Simulation summary

Experimentally, ScNbO4 (P2/c) has a band gap of 4.8 eV (monoclinic wolframite-type, powder, UV-vis diffuse reflectance). wolframite-type ScNbO4 (P2/c) was studied in TPSS, where its theoretical smallest direct gap equals 3.706 eV.
Within HSE06 hybrid DFT, FeRh4Ge3 (P4/mmm) (in the FeCo4Ge3 lattice) is found to have a magnetic moment of 0.50 μB/atom.
ordered Hg0.75Zn0.25Se0.75Te0.25 (Pm) was studied in optPBE-vdW (remark: without LO-TO splitting), where its highest zone-center phonon equals 195 cm-1.
Within r2SCAN meta-GGA, MnRh2 (C2/m) (remark: not the ground state) is found to have a mean distance from the Rh site to its 12 nearest neighbours of 2.695 Å.